{"formula": "D03 TaW₃", "xc": "DFT (PBE)", "volume [Å³/atom]": 16.6}
{"formula": "orthorhombic BaSrVO₄", "sg": "No. 33", "xc": "PBE+U", "largest spin moment on one atom [μB]": 0.960}
{"formula": "sodalite-type Ca₄Al₆O₁₃", "xc": "HSE06@PBE", "computed band gap [eV]": 5.48}
{"formula": "cubic perovskite SrCoO3", "sg": "Pm-3m", "case": "-2.4% biaxial strain in the (001) plane", "xc": "DFT-LDA", "density of states within about 0.2 eV of the Fermi level [states/eV per atom]": 0.672, "spin polarisation near the Fermi level [%]": -74.32, "largest spin moment on one atom [μB]": 1.785, "expt.": "SrCoO3 (cubic perovskite, Pm-3m): ordered moment = 2.5 μB (single crystal, for Co, high-pressure synthesis)"}
{"formula": "rhombohedral Co₃NiGeSi₃", "sg": "No. 146", "xc": "GFN1-xTB (tight binding)", "lowest optical phonon at the zone centre (negative if imaginary) [cm⁻¹]": 113.3}
{"formula": "monoclinic W₃Ru₃P₂", "sg": "No. 6", "xc": "PET-OMat-S (machine-learned potential)", "formation energy [eV/atom]": -0.07}
{"formula": "cubic perovskite CsCdF₃", "sg": "No. 221", "xc": "SevenNet-0 (machine-learned potential)", "volume [Å³/atom]": 19.1}
{"formula": "monoclinic MgZn₅O₆", "sg": "No. 8", "case": "+3.6% uniaxial strain along [001], other dimensions held", "xc": "MACE-MPA-0 (machine-learned potential)", "energy relative to the unstrained cell [meV/atom]": 8.476, "uniaxial stress, positive in tension [GPa]": 5.963}
{"formula": "GeSnS2", "sg": "P4mm", "case": "at 2 GPa", "xc": "rev-vdW-DF2", "volume [Å³/atom]": 21.9}
{"formula": "tetragonal CaMnSe₂", "sg": "No. 141", "xc": "DFT (PBEsol)", "largest spin moment on one atom [μB]": 4.412}
{"formula": "rhombohedral LaAlO₃", "sg": "No. 167", "case": "+2% biaxial strain in the (0001) plane", "xc": "DFT (PBEsol)", "energy relative to the unstrained cell [meV/atom]": 10.88, "mean in-plane stress, positive in tension [GPa]": 8.149}
{"formula": "rhombohedral NaFeO₂", "sg": "No. 166", "case": "no spin", "xc": "WC", "remark": "doubtful: it includes the strain energy of another functional's geometry", "energy relative to the ferromagnetic start [meV per Fe atom]": 197.5}
{"formula": "tetragonal Pt₂As", "sg": "No. 129", "xc": "DFT (PBE)", "density [g/cm³]": 14.95, "mean distance to the nearest neighbour [Å]": 2.567, "lattice constant a [Å]": 3.752, "lattice constant c [Å]": 7.338, "mean distance from the As site to its 9 nearest neighbours [Å]": 2.943}
{"formula": "Hf3TiO8", "sg": "P-4m2", "xc": "GW (G₀W₀@PBE)", "computed smallest direct gap [eV]": 4.021}
{"formula": "hexagonal CsW₃O₉", "sg": "No. 191", "case": "+1% uniaxial strain along [0001], other dimensions held", "xc": "SevenNet-l3i5 (machine-learned potential)", "energy relative to the unstrained cell [meV/atom]": 2.083, "uniaxial stress, positive in tension [GPa]": 4.461}
{"formula": "rhombohedral K₃RbSeO₄", "sg": "No. 160", "xc": "HSE06+D3(BJ)", "computed band gap [eV]": 2.82}
{"formula": "ScInN2", "sg": "R-3m", "xc": "PET-OMAD-S (machine-learned potential)", "elastic constant C44 [GPa]": 82.29}
{"formula": "rhombohedral LiBiTi₂O₆", "sg": "No. 146", "case": "+2% biaxial strain in the (0001) plane", "xc": "r²SCAN+SOC", "remark": "doubtful", "hole mass (harmonic mean over directions) [m_e]": 2.700}
{"formula": "wurtzite MgTe", "sg": "No. 186", "xc": "DFT (PBE)", "lattice constant a [Å]": 4.608, "lattice constant c [Å]": 7.501, "density [g/cm³]": 3.658, "mean distance to the nearest neighbour [Å]": 2.817, "shortest distance from Te to its first shell of neighbours [Å]": 2.817, "longest distance from Te to its first shell of neighbours [Å]": 2.823, "expt.": "a = 4.52, c = 7.33 Å (wurtzite), density = 3.85 g/cm³ (wurtzite)"}
{"formula": "monoclinic La₂LuAlO₆", "sg": "No. 6", "xc": "DFT (PBEsol)", "computed smallest direct gap [eV]": 3.379}
{"formula": "monoclinic InSc₃O₆", "sg": "No. 8", "xc": "DFT (PBE)", "hole mass (harmonic mean over directions) [m_e]": 2.992}
{"formula": "Al3PAsSb", "sg": "P3m1", "case": "+2.25% shear strain between [0001] and [11-20]", "xc": "DFT (PBEsol)", "lowest optical phonon at the zone centre (negative if imaginary) [cm⁻¹]": 50.99}
{"formula": "orthorhombic ScPb₂TaO₆", "sg": "No. 25", "xc": "SevenNet-0 (machine-learned potential)", "lowest optical phonon at the zone centre (negative if imaginary) [cm⁻¹]": -63.17}
{"formula": "hexagonal LuRu₃B₂", "sg": "No. 191", "xc": "r2SCAN meta-GGA", "density of states within about 0.2 eV of the Fermi level [states/eV per atom]": 0.600}
{"formula": "tetragonal ordered Sn₀.₂Si₀.₃Ge₀.₅", "sg": "No. 119", "xc": "DFT (PBEsol)", "shear modulus (Hill average) [GPa]": 43.21, "Young's modulus (Hill average) [GPa]": 106.9, "elastic constant C11 [GPa]": 132.6, "elastic constant C12 [GPa]": 24.27, "elastic constant C13 [GPa]": 46.26, "elastic constant C33 [GPa]": 112.1}
{"formula": "orthorhombic K₂PbO₃", "sg": "No. 36", "xc": "DFT (PBE)", "density [g/cm³]": 4.772, "mean distance to the nearest neighbour [Å]": 2.319, "lattice constant a [Å]": 10.81, "lattice constant b [Å]": 7.062, "lattice constant c [Å]": 6.081, "mean distance from the K site to its 6 nearest neighbours [Å]": 2.873, "expt.": "a = 10.64, b = 7.09, c = 5.98 Å (on the paper's own axes)"}
{"formula": "orthorhombic Ba₃ZrSn₂O₉", "sg": "No. 25", "case": "on the lattice of Ba3ZrTi2O9", "xc": "DFT (PBEsol)", "remark": "doubtful", "hole mass (harmonic mean over directions) [m_e]": 1.134}
{"formula": "orthorhombic Na₃Ag₂F₅", "sg": "No. 71", "case": "+2% uniaxial strain along [001]", "xc": "HSE06@PBE", "computed smallest direct gap [eV]": 3.361}
{"formula": "trigonal RuCoIr", "sg": "No. 156", "xc": "MACE-MPA-0 (machine-learned potential)", "remark": "not the ground state", "bulk modulus [GPa]": 287}
{"formula": "trigonal Cu₂Al₃", "sg": "No. 164", "xc": "vdW-DF-cx", "remark": "doubtful: it includes the strain energy of another functional's geometry", "formation energy [eV/atom]": -0.13}
{"formula": "trigonal TiO₂", "sg": "No. 154", "case": "+1.6% biaxial strain in the (0001) plane", "xc": "Buckingham (force field)", "volume [Å³/atom]": 21.5, "expt.": "unstrained TiO2 (P42/mnm): volume = 10.40 Å³/atom (diffraction)"}
{"formula": "Pb2SSe", "sg": "P4/mmm", "xc": "DFT (PBE)", "volume [Å³/atom]": 28.6}